Calculated properties

WC gives the (110) face of TiAg (No. 129) (4.0 Å thick film) a near-Fermi-level density of states (DOS, window half-width ≈ 0.2 eV) of 1.212 states/eV per atom.
Measurements on SnS2 (P63mc) find a band gap of 2.22 eV (4-layer polytype, optical absorption). HSE06+D3(BJ) predicts that 4H-SnS2 (P63mc) has a computed band-gap energy of 1.94 eV.
DFT (PBE) predicts that a neutral N vacancy (V_N) (site 1 of 4) in α-Si3N4 (28-atom simulation cell) has an avg. 1NN radial relaxation around the defect (+ outward, − inward) of -0.047 Å and a largest atomic shift in the host crystal of 0.194 Å.
DFT (PBE) predicts that the (100) face of Pd2Ni3 (No. 12) (7.4 Å thick film) has a surface energy γ of 1.82 J/m².
HSE06 hybrid DFT gives the (11-20) face of B2NP (No. 160) (7.2 Å thick film) an electron affinity χ of 4.41 eV.
MACE-MPA-0 (machine-learned potential) predicts that the (100) face of Pb3STe2 (No. 139) (8.9 Å thick film) has a surface energy γ of 0.14 J/m².
PBE+D3 predicts that a Ge-for-P substitution (Ge_P) (site 3 of 3) in In4P3As (No. 6) (substitution level 1/12) (remark: doubtful: it includes the strain energy of another functional's geometry) has a substitutional energy of 1.35 eV.
r2SCAN+D3(BJ) gives a Pb-for-In substitution (Pb_In) in InGaSe2 (No. 187) (substitution level 1/8) (remark: doubtful: the moment doesn't fit the electron count, so bands are partly filled on this k-mesh) a net spin magnetization integrated over the cell of 0.778 μB and a largest local magnetic moment (spin contribution) of 0.142 μB.